First-principles data

Crystal; Symmetry; System; Theory; Result; lab value
ilmenite-type MgSiO3; -; under biaxial strain of +1.5% in the (0001) plane; DFT (r2SCAN); volume per atom 9 Å³ per atom; unstrained MgSiO3 (R-3): volume 8.75 Å³/atom (diffraction)
monoclinic Ge6SSe3Te2; Cm, monoclinic; -; DFT (r2SCAN); compression modulus 31 GPa; -
RbInS2; I-42d; at 1.5 GPa; DFT (PBEsol); calculated minimum direct energy gap 1.847 eV; -
tetragonal CuSnO2; P4mm, tetragonal; -; PBE+D3(BJ); volume per atom 15 Å³ per atom; -
orthorhombic ordered Ge0.25Si0.75O2; Cmmm, orthorhombic; under biaxial strain of -1.5% in the (010) plane; DFT (PBE); calculated electronic band gap 3.9 eV; -
rhombohedral SbCl3; R-3, rhombohedral; at a pressure of 1 GPa; DFT-LDA; hole eff. mass (directional harmonic avg.) 1.673 mₑ; -
hexagonal AlCu; P63/mmc, hexagonal; -; DFT (PBE); "ρ0λ within the basal plane 11.60 10⁻¹⁶ Ω m²; product of resistivity and electron mean free path along the c direction 11.53 10⁻¹⁶ Ω m²"; -
SiGeO4; Cmmm; -0.75% biaxial strain in the (001) plane; GW (G0W0 from PBE); calculated minimum direct energy gap 5.676 eV; -